DFT results

When the (110) surface plane of Heusler SnTiRu2 (terminated by SnTiRu2 over SnTiRu2, from the bulk band edges) is calculated with DFT-HSE06, the VBM depth below vacuum is 3.9 eV.

We ran DFT-r2SCAN on the (110) surface plane of Rh3HfB (space group Pm-3m) (terminated by HfRhB over 2 Rh) and found that its WF is 4.2 eV.

When substitutional H on the O site (H_O) in ferroelectric orthorhombic HfO2 (4a position (0.23, 0.96, 0.75), optimal growth conditions for forming this defect) is calculated with r2SCAN with HSE06 band edges (remark: further charges may be stable), the formation energy at the VBM for charge state +1 is -3.45 eV, the formation energy at the VBM for charge state 0 is 1.52 eV and the formation energy at the VBM for charge state -1 is 6.31 eV.

When a Ge-site vacancy (V_Ge) in ordered AgSn0.5Ge0.5S2 (space group Pmn2_1) (at the allowed chemical potentials that minimize its formation energy) is calculated with r2SCAN with HSE06 band edges, the formation energy with the Fermi level at midgap is 2.15 eV.

We ran r2SCAN+rVV10 on the (10-11) surface of TlBiTe2 (space group R-3m) (ending in half a plane of Tl over Te) and found that its surface energy γ is 0.4 J/m2.

We ran DFT-r2SCAN on CaFe2O4-type Y2SrO4 and found that its average volume per atom is 15 Å^3/atom. Experimentally, Y2SrO4 (Pnma) has a volume of 14.58 Å³/atom (diffraction).

When the (001) surface plane of Fe2MgO4 (space group Cmcm) (terminated by MgO over O, from the bulk band edges) is calculated with DFT-HSE06, the VBM depth below vacuum is 7.2 eV.

When the (201) surface of Ag2VO2(PO4) (space group C2/m) (ending in 2 Ag over O) is calculated with DFT-r2SCAN, the surface energy γ is 0.3 J/m2.

We ran r2SCAN+rVV10 with HSE06 band edges on O on Bi's site in Y3Au3Bi4 (space group I-43d) (remark: further charges may be stable) and found that its ε(+/-) − E_v is 0.24 eV, its E_c − ε(+/-) is 0.50 eV, its ε(-/2-) − E_v is 0.57 eV, its E_c − ε(-/2-) is 0.18 eV, its ε(2-/3-) − E_v is 0.65 eV and its E_c − ε(2-/3-) is 0.09 eV.

When a Cd-site vacancy (V_Cd) in ordered Mg0.5Cd0.5Se (space group P-4m2) is calculated with DFT-HSE06 (remark: further charges may be stable), the ε(2+/0) − E_v is 0.77 eV, the E_c − ε(2+/0) is 1.73 eV, the ε(0/2-) − E_v is 1.14 eV and the E_c − ε(0/2-) is 1.36 eV.

When the (0001) surface of kotulskite (PdTe) (space group P63/mmc) (ending in half a plane of Te over Pd) is calculated with DFT-r2SCAN, the surface energy γ is 0.6 J/m2.

We ran DFT-HSE06 on substitutional Gd on the Cu site (Gd_Cu) in wurtzite-stannite MgCu2SiSe4 (remark: further charges may be stable; 4f levels left out) and found that its ε(2+/0) − E_v is 1.32 eV, its E_c − ε(2+/0) is 0.86 eV, its ε(0/2-) − E_v is 1.93 eV and its E_c − ε(0/2-) is 0.25 eV.

We ran r2SCAN+U on the (001) surface plane of tetragonal CoBa2Si2O7 (terminated by 2 Ba over 2 O) and found that its surface energy γ is 1.0 J/m2.

When NiSr4 (space group Cmce) is calculated with r2SCAN+rVV10, the bulk interlayer spacing is 7.42 Å and the nearest atom-pair distance across the interlayer gap is 4.34 Å.

When B-V2O5 is calculated with DFT-r2SCAN, the nearest-neighbour V–O distance is 1.63 Å.

We ran DFT-r2SCAN on cubic Laves phase Fe2Y and found that its on-site magnetic moment m_Y is -0.56 μ_B and its on-site magnetic moment m_Fe is 2.58 μ_B. Experimentally, it has an ordered moment of 1.77 μB (MgCu2 type, for Fe).

When the (110) surface of MgCdSn2As4 (space group I-4) (ending in MgSnAs2 over CdSnAs2, from the bulk band edges) is calculated with DFT-HSE06, the conduction band minimum below the vacuum level is 4.5 eV.

When an Al-site vacancy (V_Al) in AlHg2CuTe4 (space group Pmn2_1) is calculated with r2SCAN+rVV10 with HSE06 band edges (remark: further charges may be stable), the ε(+/-) − E_v is 0.14 eV, the E_c − ε(+/-) is 0.87 eV, the ε(-/2-) − E_v is 0.23 eV, the E_c − ε(-/2-) is 0.78 eV, the ε(2-/3-) − E_v is 0.46 eV and the E_c − ε(2-/3-) is 0.56 eV.

When substitutional N on the O site paired with substitutional N on the O site (N_O–N_O) in beta-Ga2O3 (space group C2/m) is calculated with DFT-r2SCAN, the lowest energy found at a separation of 4.14 Å relative to the nearest-neighbor pair (charge state -2) is -0.16 eV.

When interstitial H (H_i) in rutile SnO2 (space group P4_2/mnm) is calculated with DFT-HSE06, the spin magnetic moment in the +1 charge state is 0 μ_B.

We ran DFT-r2SCAN on the (001) surface plane of Ga4Sm9 (space group I4/m) (terminated by Ga4Sm9 over Ga4Sm9) and found that its directionally averaged tensile surface stress is 1.2 N/m.

We ran r2SCAN+rVV10 with HSE06 band edges on interstitial H (H_i) in NbK3Se4 (space group Pnma) and found that its zero-phonon line energy E_ZPL for capture of a hole by the defect with charge -1 is 1.42 eV, its Franck-Condon shift d_FC for capture of a hole by a center of charge -1 is 0.66 eV, its luminescence peak if a centre of charge -1 captures a hole radiatively is 0.77 eV and its PL band width W(300 K) for hole capture by the -1 state is 0.46 eV.

When interstitial H in HfS2 (space group P63/mmc) (in the growth that favours it most) is calculated with r2SCAN+rVV10 with HSE06 band edges, the formation energy at the VBM for charge state +1 is -0.21 eV, the formation energy at the VBM for charge state 0 is 1.64 eV and the formation energy at the VBM for charge state -1 is 3.52 eV.

When interstitial H in In2Si2O7 (space group C2/m) is calculated with r2SCAN with HSE06 band edges, the number of unpaired spins in charge state +1 is 0.00, the number of unpaired spins in charge state 0 is 1 and the number of unpaired spins in charge state -1 is 0.00.

When the (110) surface plane of InFe2CuSe4 (space group I-42m) (terminated by CuInSe2 over Se, from the bulk band edges) is calculated with DFT-r2SCAN, the VBM depth below vacuum is 4.7 eV.

We ran DFT-HSE06 on the (010) surface of orthorhombic CaHfO3 (space group Pnma) (ending in CaO over O, from the bulk band edges) and found that its VBM depth below vacuum is 5.6 eV.

When the (001) surface of SrMg11Ag (space group C2/m) (ending in half a plane of SrMg2 over 2 Mg) is calculated with DFT-r2SCAN, the WF is 3.1 eV.

When the (101) surface plane of Ir2NbTiLa (space group I-4m2) (terminated by a half layer of La over Ti) is calculated with DFT-r2SCAN, the WF is 2.9 eV.

When a dilute Rh solute in La10Si8O3 (space group P6/mmm) is calculated with DFT-r2SCAN (remark: it replaces Si; with a chemical potential of -1.13 eV for the replaced atom), the solution energy relative to the elemental solute is -1.24 eV.

We ran DFT-HSE06 on substitutional Al on the Be site (Al_Be) in ordered BeGe0.5Si0.5P2 (space group I-4) (Wyckoff 2c, x = 0, y = 0.5, z = 0.25) and found that its ε(+/0) − E_v is 1.53 eV and its E_c − ε(+/0) is 0.04 eV.

When substitutional N on the S site (N_S) in CuBi2KS4 (space group Cmc2_1) (Wyckoff position 4a (0, 0.27, 0.64)) is calculated with r2SCAN with HSE06 band edges (remark: further charges may be stable), the ε(0/-) − E_v is 0.21 eV and the E_c − ε(0/-) is 1.29 eV.

When A15 V3As (space group Pm-3n) is calculated with DFT-r2SCAN, the first-neighbor distance r(V–V) is 2.35 Å and the nearest-neighbour V–As distance is 2.63 Å.